Computed values

| compound | space group | case | functional | remark | top optical phonon [cm⁻¹] | measured |
|---|---|---|---|---|---|---|
| Zn8SeTe7 | P3m1 | -1% biaxial strain in the (10-10) plane | PBEsol | without LO-TO splitting | 226 | - |
| NiTeSe₄ | P1̄ | with the lattice vectors of PtTeSe₄ | r²SCAN+rVV10 | without LO-TO splitting | 251 | - |
| C40 VSi2 | P6222 | +2.4% uniaxial strain along [11-20] | PBEsol | without LO-TO splitting | 427 | - |
| Cs2PbMnBr6 | P-3m1 | - | PET-OMat-S (machine-learned potential) | without LO-TO splitting | 166 | - |
| delafossite AgInO₂ | R3̄m | uniaxial strain ε = -2% along [112̄0] | PBEsol | without LO-TO splitting | 604 | unstrained AgInO2 (3-layer polytype, R-3m): highest zone-centre phonon = 614 cm⁻¹ (powder, Raman) |
| Zr3PdPt2Zn3In3 | Imm2 | at 5 GPa | PET-OMAD-S (machine-learned potential) | without LO-TO splitting | 219 | - |
| MoN | P63/mmc | - | LDA | without LO-TO splitting | 630 | - |
| SnTiTe₄ (tin titanium telluride) | P2/m | at p = 1.5 GPa | r²SCAN+D3(BJ) | without LO-TO splitting | 252 | - |
| NaCl-type GaTe | - | +1.5% (001) biaxial strain | HSE06 | without LO-TO splitting | 117 | unstrained GaTe (C2/m): highest zone-centre phonon = 284 cm⁻¹ (Raman scattering) |
| SrMg₂SnSi (strontium magnesium tin silicide) | I4mm | - | HSE06 | without LO-TO splitting | 319 | - |
| Mg₂GeO₄ | Imma | - | r²SCAN+D3(BJ) | without LO-TO splitting | 809 | Mg2GeO4 (Fd-3m): highest zone-centre phonon = 777 cm⁻¹ (powder, Raman) |
| TaPd₅ intermetallic | Cmmm | - | r²SCAN | without LO-TO splitting | 215 | - |
| Ba₃Bi₂ intermetallic | P3̄m1 | with the lattice vectors of Sr₃Bi₂ | SevenNet-0 (machine-learned potential) | without LO-TO splitting | 82 | - |
| SrS₃ (strontium sulfide) | Aea2 | - | PBEsol | without LO-TO splitting | 471 | - |
| LiSb₃O₄Cl₂ | Amm2 | - | HSE06 | without LO-TO splitting | 586 | - |
| Au₂CdSnSe₄ (gold cadmium tin selenide) | I4̄2m | - | SevenNet-l3i5 (machine-learned potential) | without LO-TO splitting | 171 | - |